Computed values

compound	space group	system	theory	remark	result	experiment
ordered CaSn0.5Ge0.5Te2	#10	-	HISS	-	calculated maximum bandgap in the neighbourhood of the Fermi energy 1.797 eV; calculated HOMO-LUMO gap 1.797 eV	-
In7GaAs7Sb	Cm	neutral In vacancy (site 4 of 5), 32-atom cell	hybrid DFT (HSE06)	doubtful: a missing or small moment may come from starting with too little spin, or none	calculated maximum bandgap in the neighbourhood of the Fermi energy 0.227 eV; calculated HOMO-LUMO gap 0.000 eV	-
VMn2Se3	#6	neutral Mn_i defect, 24 atoms/cell	HISS	-	calculated maximum bandgap in the neighbourhood of the Fermi energy 0.617 eV; calculated HOMO-LUMO gap 0.617 eV; largest local magnetic moment (spin contribution) 4.484 μ_B	-
BaSb2B2O7	#155	-	hybrid DFT (HSE06)	-	calculated maximum bandgap in the neighbourhood of the Fermi energy 3.585 eV; calculated HOMO-LUMO gap 3.585 eV	-
cubic tripotassium bismuthide	#225	-	hybrid DFT (HSE06)	-	calculated maximum bandgap in the neighbourhood of the Fermi energy 0.729 eV; calculated HOMO-LUMO gap 0.729 eV	-
AgCrTiS4	P2	-	DFT (r2SCAN)	-	calculated maximum bandgap in the neighbourhood of the Fermi energy 0.361 eV; calculated HOMO-LUMO gap 0.361 eV	-
ordered HgIn0.5Al0.5Cl2	#8	-	DFT-PBEsol	-	calculated maximum bandgap in the neighbourhood of the Fermi energy 0.989 eV; calculated HOMO-LUMO gap 0.989 eV	-
pyrite-type GeN2	#205	C_Ge defect, site fraction 1/16	HSE12s	-	calculated maximum bandgap in the neighbourhood of the Fermi energy 1.895 eV; calculated HOMO-LUMO gap 1.840 eV	-
chalcopyrite CuBSe2	-	Ru_Cu defect, site fraction 1/8	hybrid DFT (HSE06)	doubtful	calculated maximum bandgap in the neighbourhood of the Fermi energy 0.303 eV; total spin magnetic moment of the cell 1 μ_B; largest local magnetic moment (spin contribution) 0.692 μ_B	-
BeCu2SiTe4	I-42m	-	hybrid DFT (HSE06)	-	calculated maximum bandgap in the neighbourhood of the Fermi energy 0.885 eV; calculated HOMO-LUMO gap 0.885 eV	-
GaBP2	#115	-	hybrid DFT (HSE06)	-	calculated maximum bandgap in the neighbourhood of the Fermi energy 1.210 eV; calculated HOMO-LUMO gap 1.210 eV	-
ordered Cd0.75Zn0.25S0.75Se0.25	#38	In_Cd defect (next to 2 S and 2 Se), site fraction 1/12	DFT (r2SCAN)	-	calculated maximum bandgap in the neighbourhood of the Fermi energy 1.240 eV; calculated HOMO-LUMO gap 0.000 eV	-
ordered Cd0.625Hg0.375Se0.25Te0.75	#25	P_Te defect (site 2 of 4), site fraction 1/12	hybrid DFT (HSE06)	-	calculated maximum bandgap in the neighbourhood of the Fermi energy 0.594 eV; calculated HOMO-LUMO gap 0.000 eV	-
Ga2Al10SiAs5Sb6	#156	intermediate pair configuration	MS1	-	calculated maximum bandgap in the neighbourhood of the Fermi energy 0.915 eV; calculated HOMO-LUMO gap 0.000 eV	-
silver sesquioxide	#43	In_Ag defect, doped with 12.5% indium	DFT-PBEsol	-	calculated maximum bandgap in the neighbourhood of the Fermi energy 0.241 eV; calculated HOMO-LUMO gap 0.241 eV	-
Mg2SiTe4	#121	Bi_Si defect, site fraction 1/8	MS-B86bl	-	calculated maximum bandgap in the neighbourhood of the Fermi energy 1.315 eV; calculated HOMO-LUMO gap 0.226 eV	-
cubic monocalcium silicate perovskite	-	Sn_Si defect, site fraction 1/8	r²SCAN+rVV10	-	calculated maximum bandgap in the neighbourhood of the Fermi energy 4.334 eV; calculated HOMO-LUMO gap 4.334 eV	-
In3Al3PAs5	R3	Hg substituting for Al (site 3 of 3), 1 in 6	mTASK	-	calculated maximum bandgap in the neighbourhood of the Fermi energy 1.752 eV; calculated HOMO-LUMO gap 0.000 eV	-
barium indium oxide	#15	neutral V_Ba defect (site 2 of 2), 36 atoms/cell	hybrid DFT (HSE06)	-	calculated maximum bandgap in the neighbourhood of the Fermi energy 1.418 eV; calculated HOMO-LUMO gap 0.000 eV; total spin magnetic moment of the cell 2 μ_B; largest local magnetic moment (spin contribution) 0.746 μ_B	Ba2In2O5 (Ima2): optical gap = 2.94 eV (at an unstated temperature, by diffuse reflectance spectroscopy, on a polycrystal)
Y3CuSiSe7	#173	neutral Se_i defect, 24 atoms/cell	hybrid DFT (HSE06)	-	calculated maximum bandgap in the neighbourhood of the Fermi energy 2.125 eV; calculated HOMO-LUMO gap 2.125 eV	-
CaGa4O7	#15	-	r²SCAN+D3(BJ)	-	calculated maximum bandgap in the neighbourhood of the Fermi energy 3.370 eV; calculated HOMO-LUMO gap 3.370 eV	-
CaIn2SnO6	#146	neutral V_In defect (site 1 of 2), 30 atoms/cell	optPBE-vdW	doubtful: the cell, or its vacuum, may be too small for this result	calculated maximum bandgap in the neighbourhood of the Fermi energy 1.101 eV; calculated HOMO-LUMO gap 0.204 eV	-
Be2CdZn2Se5	#160	neutral V_Se defect (next to 1 Be and 3 Zn), 40 atoms/cell	DFT (r2SCAN)	-	calculated maximum bandgap in the neighbourhood of the Fermi energy 1.341 eV; calculated HOMO-LUMO gap 1.341 eV	-
B2PSb	#160	-	r²SCANh	-	calculated maximum bandgap in the neighbourhood of the Fermi energy 0.917 eV; calculated HOMO-LUMO gap 0.917 eV	-